DFT results

Ba3GeBr2 in Immm by HSE06 => calculated Eg^dir 0.351 eV
Cs2RbTl3I6 in C2/m, -1.2% biaxial strain in the (001) plane by HSE06 => calculated Eg^dir 3.931 eV, strain-induced change in total energy 0.574 meV atom⁻¹, half-trace of the in-plane stress tensor (compression negative) -0.153 GPa
Ba2PbTe3 in P-3m1, +2% biaxial strain in the (0001) plane by LDA => calculated Eg^dir 1.372 eV
Cu2ZrTe3 in P21/m by HSE06+D3(BJ) (remark: doubtful) => calculated Eg^dir 0.509 eV
C3H6N8 in P-1 by r2SCAN+rVV10 => calculated Eg^dir 4.332 eV
C10H18 in P2_1/c by HSE06+D3 => calculated Eg^dir 7.540 eV
beta-TaLi3O4 in C2/c by HSE06 => calculated Eg^dir 6.227 eV [measured: smallest direct gap 4.85 eV (diffuse reflectance)]
Pb2Zn2SSe3 in P3m1 by optB86b-vdW => calculated Eg^dir 1.360 eV
bcc SF6 in Im-3m, at 2 GPa by HSE06+D3 => calculated Eg^dir 9.375 eV
O2BrF in Cc, at 3 GPa by HSE06+D3 => calculated Eg^dir 4.138 eV
rock-salt RbF, +2% uniaxial strain along [001], other dimensions held by HSE06@PBE => calculated Eg^dir 7.846 eV [measured: unstrained RbF (Fm-3m): band gap 10.3 eV]
vacancy-ordered double perovskite Rb2SeBr6 in Fm-3m, +2.4% uniaxial strain along [111], other dimensions held by HSE06 => calculated Eg^dir 2.933 eV, harmonic average of the effective mass of holes over crystal directions 1.969 m_e, strain-induced change in total energy 0.849 meV atom⁻¹, σ (uniaxial, tension positive) 0.371 GPa
LiCs2NF6 in Fm-3m, at 3 GPa by GW (G0W0@PBEsol) => calculated Eg^dir 5.304 eV
AgYSrSe3 in Cmcm, +1.5% biaxial strain in the (100) plane, other dimensions held by HSE06 => calculated Eg^dir 2.447 eV
GaB2NP2 in P3m1 by HSE06 => calculated Eg^dir 1.945 eV, harmonic average of the effective mass of holes over crystal directions 0.362 m_e, VRH shear modulus G 141.9 GPa, aggregate Young's modulus Y (VRH) 334.7 GPa, C11 388.6 GPa, C12 70.66 GPa
HfSn2F8 in C2/m, -1.5% biaxial strain in the (001) plane by evGW0@r2SCAN => calculated Eg^dir 6.777 eV